With PBE+U, we obtain for Ba₂LuMn₃O₇ (Pmmm, no. 47) a formation energy of -2.67 eV per atom.
Calculations on SnPbGe₂ (P4̄m2, no. 115) with DFT-PBE yield an elastic tensor component C44 of 28.77 GPa, a Poisson's ratio from the Hill-averaged bulk and shear moduli of 0.268, an isotropic aggregate VP of 3.343 km s⁻¹, a polycrystalline shear wave velocity of 1.882 km s⁻¹ and an elastic Debye temperature θD of 196.9 K.
With PET-OMAD-S+D3(BJ) (machine-learned potential), we obtain for HgZnSe2 (P63mc) (P3m1 order with 50% unlike pairs) an average volume per atom of 24.6 A^3/atom.
Calculations on WB4 (Immm) (-1.5% biaxial strain in the (001) plane) with DFT-PBEsol (remark: without LO-TO splitting) yield a highest-frequency Γ mode without LO–TO splitting of 876 cm⁻¹.
Calculations on MgCd2ZnSe4 (R3m) with LAK (remark: doubtful: it includes the strain energy of another functional's geometry) yield a formation energy of -0.97 eV per atom.
With RPBE, we obtain for RbYCr₂O₆ (P4/mmm, no. 123) (-3.6% uniaxial strain along [100], other dimensions held) (remark: doubtful: it includes the strain energy of another functional's geometry) an E_strain of 25.78 meV/atom.
With rVV10, we obtain for MnSb₂Se₄ (C2/m, no. 12) (spins ferromagnetic) an average volume per atom of 26.8 A^3/atom.
Calculations on Cu₂NbN₂Br (P6̄m2, no. 187) with SevenNet-l3i5 (machine-learned potential) yield an average volume per atom of 13.5 A^3/atom.
With rigid-ion Morse (force field), we obtain for MgZn₂O₃ (Cmc2₁, no. 36) (+4.5% shear strain between [010] and [100]) an E_strain of 2.494 meV/atom and a σ_shear of 1.512 GPa.
With DFT (LDA), we obtain for In5GaBi6 (P-4m2) a formation energy of 0.00 eV per atom.
Calculations on lanthanum fluoride (Pm3̄m, no. 221) with HSEsol yield a theoretical energy gap of 8.81 eV. Experiment gives LaF3 (P-3c1) a band gap of 9.7 eV.
With PET-MAD-S 1.6 (machine-learned potential), we obtain for CsKAgScCl₆ (P4/nmm, no. 129) an average volume per atom of 28.0 A^3/atom.
Calculations on Co3NiSi8 (Cmmm) (-3% biaxial strain in the (001) plane) with DFT-PBEsol (remark: doubtful) yield an E_strain of 24.95 meV/atom.
Calculations on rock-salt hafnium nitride with DFT-PBE yield an average volume per atom of 11.7 A^3/atom. Experimentally, it has a volume of 11.53 Å³/atom (diffraction).
With DFT-PBEsol, we obtain for Cu₄OS (P4̄3m, no. 215) (-1% uniaxial strain along [111]) an E_strain of 0.002 meV/atom and an applied uniaxial stress (σ > 0 for tension) of 0.012 GPa.
With DFT-PBEsol, we obtain for AlBN2 (P3m1) (at 4.5 GPa) (remark: doubtful) a density of states within about 0.4 eV of the Fermi energy of 0.257 states/eV per atom.